Simulation summary

Q: What does r2SCAN give for HfSe<sub>2</sub> [Pnma, orthorhombic]?
A: The V/N is 21 Å³ per atom.

Q: What does CHGNet 0.3.0 (machine-learned potential) give for Ca<sub>2</sub>Co<sub>4</sub>B<sub>4</sub>ON [Cmmm, orthorhombic] (-2.4% [100] uniaxial strain)?
A: The V/N is 11 Å³ per atom.

Q: What does PET-OMAD-S (machine-learned potential) give for BaPtS [P6<sub>3</sub>/mmc, hexagonal]?
A: The V/N is 23 Å³ per atom.

Task: estimate the r2SCAN result for RbLi2As [R-3m].
Answer: V/N 25 Å³ per atom

Q: What does PBEsol+D3(BJ) give for double perovskite MgLa<sub>2</sub>GeO<sub>6</sub> (+1% [11-20] uniaxial strain)?
A: The V/N is 11 Å³ per atom.

Q: What does LDA give for Al<sub>4</sub>N<sub>3</sub>P [P-43m, cubic] (12 GPa)?
A: The V/N is 12 Å³ per atom.

Q: What does r2SCAN give for La2PTe [R-3m]?
A: The V/N is 31 Å³ per atom.

Q: What does HSE06 give for TiPdCuGa [F-43m, cubic]?
A: The V/N is 14 Å³ per atom.

Q: What does PBEsol give for NaAlAsH [P63mc] (at 9 GPa)?
A: The V/N is 15 Å³ per atom.

In the lab, HgCrF6 (R-3) shows a volume of 13.54 Å³/atom (diffraction).
Q: What does HSE06 give for HgCrF<sub>6</sub> [R-3, rhombohedral]?
A: The V/N is 15 Å³ per atom.

Q: What does SevenNet-0 (machine-learned potential) give for Ca<sub>2</sub>ScIO<sub>6</sub> [R3, rhombohedral]?
A: The V/N is 14 Å³ per atom.

Q: What does MACE-MPA-0 (machine-learned potential) give for PdCuSi<sub>2</sub> [P4/mmm, tetragonal]?
A: The V/N is 13 Å³ per atom.

Q: What does PBEsol give for TiAuCuZn [F-43m, cubic]?
A: The V/N is 14 Å³ per atom.

Task: estimate the r2SCAN result for quaternary Heusler MnCoNiSn (under biaxial strain of +0.5% in the (001) plane).
Answer: V/N 14 Å³ per atom

Q: What does r2SCAN+SOC give for Li<sub>3</sub>Zn [P6<sub>3</sub>/mmc, hexagonal]?
A: The V/N is 17 Å³ per atom.

Task: estimate the r2SCAN result for Sr<sub>4</sub>SSe<sub>3</sub> [Pmmm, orthorhombic].
Answer: V/N 30 Å³ per atom